Calculated properties

## fergusonite NbO4Y
SevenNet-0 (machine-learned potential) results
formation energy: -3.1 eV per atom

## B2 LaMg (Pm-3m)
r2SCAN results
volume: 31 Å³ per atom
expt.: volume = 31.17 Å³/atom (diffraction)

## hexagonal ordered Si0.5Ge0.5 (P63/mmc)
optB86b-vdW results
density of states within about 0.2 eV of the Fermi level: 0.379 states/eV per atom
mean Fermi velocity: 11.11 10⁵ m/s
energy relative to the Imm2 structure: 303.6 meV/atom

## trigonal Al2AsN (P3m1), pressure: 2 GPa
rev-vdW-DF2 results
density: 4.090 g/cm³
mean distance to the nearest neighbour: 2.204 Å
mean distance from the Al site to its first shell of neighbours: 2.207 Å

## tetragonal CoCsF4Li (P4/mmm)
PBE results
remark: not the ground state
net magnetic moment: 0.4 μB per atom

## trigonal N12Ta5V5 (P321)
PBEsol results
net magnetic moment: 0.1 μB per atom

## tetragonal Ba2FeHgS4 (P4/mmm)
PBEsol results
volume: 27 Å³ per atom

## rhombohedral ordered CuBr0.5I0.5 (R3m)
PBEsol results
remark: doubtful
mean electronic relative permittivity: 6.811